Calculated properties

Task: estimate the r²SCAN+D4 result for SbAsCl5F3 (Cm).
Answer: atomic volume 25.4 Å3/atom

Task: estimate the HSE result for Lu4Hf3N4S6 (Pm).
Answer: computed bandgap 1.95 eV

Q: What does r²SCAN give for Hf3Pb (R3m)?
A: The crystal density is 13.28 g/cc, the atomization energy per atom is 5.46 eV per atom and the DOS at the Fermi level is 0.73 per eV per atom.

Q: What does r²SCAN+rVV10 give for ZnCo2F6 (Immm)?
A: The K0 is 146 GPa.

Task: estimate the GGA-PBE result for CsGaS2 (I-42d).
Answer: net spin moment 0.00 μB per atom

Task: estimate the GGA-PBE result for ErV2Ga4 (I4/mmm).
Answer: atomic volume 16.3 Å3/atom
In the lab, it shows a volume of 16.22 Å³/atom (diffraction).

Task: estimate the r²SCAN result for PbVO3 (P4/nmm) (remark: the magnetic order is undecided).
Answer: maximum local moment m_max 0.70 Bohr magnetons, net magnetization 0.00 T, absolute value of the spin polarization at EF 0.0 % and lowest energy among non-FM spin configurations, referenced to FM -3 meV per magnetic atom

Task: estimate the HSE result for CsBi2CuS4 (R3m).
Answer: computed direct band gap 0.73 eV

Task: estimate the r²SCAN+rVV10 result for Sr3CaSiI4 (C2/m).
Answer: formation energy -1.46 eV per atom

Task: estimate the r²SCAN+rVV10 result for Tl2IBr (Fm-3m).
Answer: computed bandgap 1.95 eV

Task: estimate the r²SCAN result for BaMg(CO3)2 (R-3c).
Answer: atomic volume 12.2 Å3/atom
Experimentally, BaMg(CO3)2 (R32) has a volume of 12.19 Å³/atom (diffraction).

Task: estimate the r²SCAN+rVV10 result for CsTeO3 (R3m).
Answer: net spin moment 0.00 μB per atom

Task: estimate the r²SCAN result for EuFe2Ge2 (I4/mmm).
Answer: crystal density 7.66 g/cc, atomization energy per atom 4.19 eV per atom and DOS at the Fermi level 0.853 per eV per atom

Task: estimate the r²SCAN+U+rVV10 result for NiVOF5 (P1).
Answer: maximum local moment m_max 1.72 Bohr magnetons, net magnetization 0.00 T and lowest energy among non-FM spin configurations, referenced to FM -3.1 meV per magnetic atom

Q: What does r²SCAN give for CrSbSe3 (Pnma)?
A: The formation energy is -0.58 eV per atom.

Task: estimate the r²SCAN result for W2OsB2 (Cmmm) (NSP calculation).
Answer: K0 356 GPa

Task: estimate the GGA-PBE result for TaSiAs (P4/nmm).
Answer: net spin moment 0.00 μB per atom

Q: What does r²SCAN+U+rVV10 give for LiNiO2 (I4_1/amd)?
A: The formation energy is -1.50 eV per atom.
In experiments on LiNiO2 (R-3m), the formation enthalpy is -593.2 kJ/mol (powder, 298 K, high-temperature oxide melt drop solution calorimetry).

Task: estimate the r²SCAN result for MnPdP (P-62m).
Answer: formation energy -0.54 eV per atom

Task: estimate the a learned potential, on a structure that the potential relaxed and DFT didn't result for TlAl2TeBr5 (P-1).
Answer: volume of the MLFF-optimized structure without DFT optimization 33.65 Å3/atom, MLFF formation energy E_form of the MLFF-optimised structure without DFT re-optimisation -1.106 eV per atom and MLIP energy above competing phases (MLIP-relaxed structure, no DFT relaxation) 20 meV atom⁻¹

Q: What does r²SCAN give for NaNi3O6 (C2/m)?
A: The crystal density is 4.23 g/cc and the atomization energy per atom is 4.29 eV per atom.

Task: estimate the r²SCAN+rVV10 result for GeSbI2 (R-3m).
Answer: net spin moment 0.00 μB per atom

Q: What does r²SCAN, static, by perturbation theory give for ZnS (Pmn2_1)?
A: The static powder SHG coefficient is 2.95 pm/V and the largest zero-frequency second-harmonic coefficient d for co-polarized fields is 5.85 pm/V.

Q: What does r²SCAN give for RbCuTe (P6_3/mmc)?
A: The formation energy is -0.69 eV per atom.